First-principles data

Formula  Symmetry  Case  measured  Theory  Mean atomic volume [Å³ per atom]
nickel manganese oxide NiMnO3  Ibca  -  -  HSE06  10
tantalum nitride Ta5N6  C2/m  -  Ta5N6 (P63/mcm): volume = 10.92 Å³/atom (diffraction)  r2SCAN  11
potassium hafnium nitride KHf3N4  R-3m  -  -  r2SCAN+rVV10  13
Nb2SiS6  P-3m1  -  -  r2SCAN+rVV10  19
Ge  R-3m  -  Ge (Fd-3m): volume = 22.64 Å³/atom (298 K, diffraction)  r2SCAN+rVV10  23
zinc beryllium telluride ZnBeTe2  I-42d  -  -  r2SCAN  25
RhCuAl2  Fm-3m  -  -  r2SCAN+rVV10  13
ordered Ba0.2Ca0.8S  I4/mmm  -  -  r2SCAN  25
lead uranium oxide Pb2UO5  C2/c  -  -  HSE06+D3  16
LiCuAl intermetallic  P-3m1  -  -  r2SCAN  13
zirconium copper boride Zr8CuB15  P-6m2  no spin  -  r2SCAN  11
titanium niobium boride Ti3Nb7B20  Pmmm  -  -  r2SCAN  9
LiMg8Zn8Si16P31  P1  -  -  LAK  20
La3ThW6O24  P-1  -  -  HSE06  15
titanium iron copper antimonide TiFeCuSb  F-43m  -  -  r2SCAN  15
magnesium beryllium hydride MgBe2H6  Ibam  -  -  r2SCAN  10
Ca15Eu(O2)16  I4/mmm  -  -  r2SCAN  12
ZnMn12Al7Si11O44(AsO4)  P1  -  -  r2SCAN+U  10
NaTl2Ba(BO3)3  R3  -  -  r2SCAN  12
lithium yttrium magnesium nitride Li4YMgN3  C222  -  -  r2SCAN  11
GdCuGe24Si32P5H  P1  -  -  r2SCAN  21
Zr2CSb2  P-3m1  -  -  r2SCAN  22
LiCrSi2O6 pyroxene  P2_1/c  -  LiCrSi2O6 (C2/c): volume = 10.15 Å³/atom (335 K, diffraction)  r2SCAN+U  10
RaZn3Se4  P3121  -  -  r2SCAN+rVV10  26